- hexagonal ordered In₀.₅Ga₀.₅Se [P6₃mc], ultrathin sheet, 1-layer: optB88-vdW (remark: doubtful: it includes the strain energy of another functional's geometry) E_form -0.50 eV atom⁻¹
- BaSrIn2O5 [Cc], neutral In vacancy (6-fold site), 36-atom cell, from the pure elements: PBE E_form 7.16 eV
- trigonal BaMg₂P₂ [P-3m1], (11-20) slab, 11.0 Å thin film: PBE E_vac − E_VBM 3.94 eV
- orthorhombic ditungsten carbide: SevenNet-0 (machine-learned potential) E_form -0.19 eV atom⁻¹ [expt.: W2C (phase not stated): formation enthalpy = -6.3 kcal/mol, or -0.0911 eV/atom (298 K, combustion calorimetry)]
- Pb3Sn2Se2Te3 [Imm2], (010) surface, 12.5 Å film: PBEsol E_vac − E_VBM 4.19 eV
- rhombohedral Al₅Ti₂ [R-3m], neutral antisite Al on the Ti sublattice (Al_Ti), 28 atoms per supercell: optB88-vdW mean density of states in a window of roughly ±0.4 eV centred on E_F 0.613 states/eV per atom
- tetragonal NbO₄Ti [I-4m2], (100) slab, 7.8 Å thin film: PBE E_vac − E_F 3.77 eV
- InGa2Al3Te6, sheet: PBE (remark: doubtful: the cell and its end members may not have kept one structure) mixing energy relative to isostructural GaAlTe₂ and InAlTe₂ sheets -0.097 meV/atom
- rhombohedral ordered In₀.₅Ga₀.₅Se₀.₅Te₀.₅ [R3m]: PBE+D3(BJ) Voigt–Reuss–Hill shear modulus 16.88 GPa, modulus of elasticity (Hill average) 41.99 GPa, elastic stiffness coefficient c11 65.47 GPa, elastic stiffness coefficient c12 18.99 GPa, elastic stiffness coefficient c13 12.97 GPa
- α-Ga2O3 [R-3c], (0001) surface, 6.8 Å film: PBE E_vac − E_VBM 7.07 eV
- monoclinic ordered AlP₀.₅Sb₀.₅ [C2]: PBE V/N 25.2 Å³ per atom
- trigonal C₃Ti₂Zr [P-3m1]: PBE mean density of states in a window of roughly ±0.2 eV centred on E_F 0.153 states/eV per atom
- Au2InSnSb2 [R3m], (11-20) surface, 9.7 Å film: PBE E_vac − E_F 4.21 eV
- In3GaSe2S2 [P3m1]: PBE+D3(BJ) incompressibility 29 GPa
- Ta2O5 [Cmmm], (010) surface, 19.7 Å film: PBE0@PBE calculated lowest direct bandgap 4.441 eV [expt.: bulk Ta2O5 (Amm2): band gap = 4.0 eV (powder, diffuse reflectance)]
- trigonal Bi₂Ge₂Se₅ [P-3m1], ultrathin sheet, 2-layer slab: PBE0@PBE EA 4.48 eV
- rhombohedral BiSbSeTe₂ [R3m]: HSE06@PBE (remark: doubtful: the gap is so narrow that the bands may be crossed or inverted) calculated lowest direct bandgap 0.031 eV
- monoclinic Te (tellurium) [C2], As on a lattice site (As_Te) (site 2 of 2), (11-20)-oriented, in-plane biaxial strain of +1.5%, 1 of 24 sites doped: SevenNet-0+D3(BJ) (machine-learned potential) substitution energy E_sub 0.20 eV
- TiRuO4 [Cmmm], (100) surface, 6.5 Å film: PBEsol (remark: doubtful: it includes the strain energy of another functional's geometry) γ_surf 0.98 J/m²
- orthorhombic osmium diboride [Pmmn], (100) slab, 5.7 Å thin film: PBE mean density of states in a window of roughly ±0.2 eV centred on E_F 0.339 states/eV per atom
- cotunnite-type calcium hydride, (010) slab, 7.1 Å thin film: HSE06 (remark: doubtful: the step to a band edge, which was taken from another method's bands, may not hold here) EA 1.09 eV
- rhombohedral Mo₆S₈Sb [R-3]: GFN1-xTB (tight binding) mean density of states in a window of roughly ±0.4 eV centred on E_F 0.520 states/eV per atom
- R8 germanium [R-3], (11-20) slab, film thickness: 12.5 Å, termination: H: PBEsol EA 4.02 eV
- rhombohedral Mn₂PSbSe₆ [R3]: r²SCAN+rVV10 mean density of states in a window of roughly ±0.2 eV centred on E_F 0.290 states/eV per atom, degree of spin polarisation around E_F 97.96 %, highest spin moment of any atom 4.050 μB